DFT results

Formula	Symmetry	Functional	Heat of formation [eV atom⁻¹]	experimental value
CeNi<sub>2</sub>Al<sub>3</sub>	P6/mmm	DFT (r2SCAN)	-0.61	-
ThSi2-type BaGe2	I41/amd	RPBE	-0.49	-
B2 ZrRu	Pm-3m	DFT (PBEsol)	-0.64	formation enthalpy = -150 kJ/mol (calorimetry)
BaH2	Pnma	DFT (r2SCAN)	-0.62	formation enthalpy = -171.1 kJ/mol (298 K)
Sn<sub>2</sub>P<sub>2</sub>Se<sub>6</sub>	P2<sub>1</sub>/c	DFT (PBEsol)	-0.25	-
ZrI<sub>3</sub>	Pmmn	DFT (PBEsol)	-0.96	ZrI3 (phase not stated): formation enthalpy = -397.48 kJ/mol (298 K)
huanzalaite (MgWO<sub>4</sub>)	-	rVV10	-2.65	formation enthalpy = -1535 kJ/mol (monoclinic, 298 K)
Be<sub>4</sub>B	P4/nmm	MS2	0.01	formation enthalpy = -18.8 kcal/mol (298 K)
ZnSc2S4	Fd-3m	r2SCAN+D3	-1.86	-
D022 TaPd<sub>3</sub>	I4/mmm	OFR2	-0.50	formation enthalpy = -144.4 kJ/mol (direct synthesis calorimetry at 1473 K)
nichromite (NiCr<sub>2</sub>O<sub>4</sub>)	-	B3LYP	-2.19	formation enthalpy = -2.0369 eV/atom (cubic, 298 K)
pyrite-type OsSe<sub>2</sub>	-	optB88-vdW	-0.18	formation enthalpy = -136 kJ/mol (powder, 298 K, torsion effusion decomposition pressures)
Cs<sub>2</sub>Ba<sub>3</sub>(P<sub>2</sub>O<sub>7</sub>)<sub>2</sub>	P2<sub>1</sub>2<sub>1</sub>2<sub>1</sub>	DFT (PBEsol)	-2.71	-
Heusler Ru<sub>2</sub>MnSi	-	DFT (r2SCAN)	-0.56	-
1T-CrTe<sub>2</sub>	-	revPBE	-0.23	-
kyawthuite (BiSbO<sub>4</sub>)	-	rev-vdW-DF2	-1.47	-
Ag<sub>2</sub>WO<sub>4</sub>	Pnn2	revPBE	-1.16	Ag2WO4 (phase not stated): formation enthalpy = -221.2 kcal/mol (298 K)
orthorhombic perovskite NaMnF<sub>3</sub>	-	PBE0	-2.91	-
TlCl	Pm-3m	vdW-DF2	-1.27	formation enthalpy = -203.7 kJ/mol (cubic)
Heusler Rh<sub>2</sub>CuSn	-	BEEF-vdW, with its ensemble's spread	-0.35	-
C15 LuIr<sub>2</sub>	-	LAK	-0.88	-
YB<sub>6</sub>	Pm-3m	BLYP	-0.43	-
Ni<sub>3</sub>Si	Pm-3m	BEEF-vdW	-0.42	formation enthalpy = -0.3863 eV/atom (298 K)
CsCl-type YMg	-	HSEsol	-0.12	formation enthalpy = -25.2 kJ/mol (powder)
Ba<sub>2</sub>V<sub>2</sub>Te<sub>2</sub>O<sub>11</sub>	P2<sub>1</sub>/m	DFT-LDA	-2.44	-
YAl2	Fd-3m	DFT (r2SCAN)	-0.58	formation enthalpy = -151 kJ/mol (298 K)
SrBi2O6	P-31m	r2SCAN, corrected for spin-orbit coupling	-1.39	-
chalcopyrite CdSiAs<sub>2</sub>	I-42d	MS2	-0.12	formation enthalpy = -74.5 kJ/mol
HgSO4	Pmn21	rev-vdW-DF2	-1.07	formation enthalpy = -707.5 kJ/mol (298 K)
BaCoF<sub>4</sub>	Cmc2<sub>1</sub>	BLYP	-2.96	-
CeTe<sub>3</sub>	Cmcm	r2SCAN+D4	-1.19	-
KOH	P21/c	DFT (r2SCAN)	-1.43	KOH (P21/m): formation enthalpy = -424.7 kJ/mol (298 K)